DFT results

DFT-PBE run on In2GaAlO6 [R3, rhombohedral], +3% biaxial strain in the (10-10) plane finished: calculated band gap = 1.76 eV
HSE06@PBE run on InAlO3 [R3c, rhombohedral], +2% uniaxial strain along [1-100], other dimensions held finished: calculated band gap = 3.93 eV
HSE06@PBE run on SnO2 (tin dioxide) [Cc, monoclinic] finished: calculated band gap = 3.69 eV [observed: SnO2 (rutile, P42/mnm): band gap 3.59 eV (direct forbidden)]
DFT-PBEsol run on K2Zn6O7 [P42/mnm], -1.6% biaxial strain in the (001) plane finished: calculated band gap = 0.87 eV
DFT-PBEsol run on Ga5AlAs6 [Pm, monoclinic] finished: calculated band gap = 0.60 eV
r²SCAN+D3(BJ) run on 1T-SnSSe, -0.5% biaxial strain in the (0001) plane finished: calculated band gap = 1.10 eV [observed: SnSSe (alloy, P-3m1): band gap 1.59 eV (nanostructure, diffuse reflectance)]
GW (G0W0@LDA) run on RbCuTiN2 [P-4m2], +1.6% biaxial strain in the (110) plane finished: calculated band gap = 1.20 eV
DFT-HSE06 run on Ba3Ti2SnO9 [Pmm2, orthorhombic] finished: calculated band gap = 3.35 eV
B3LYP run on CaTiO2S [P4/mmm, tetragonal] finished: calculated band gap = 2.48 eV
mBJ run on GeSi2O6 [C2, monoclinic], -0.8% uniaxial strain along [001] finished: calculated band gap = 6.86 eV
HSE06@PBE run on H2Hg2SiO5 [Imm2, orthorhombic] finished: calculated band gap = 2.38 eV
DFT-PBE run on HfZr2TiSe8 [I-42m, tetragonal] finished: calculated band gap = 0.29 eV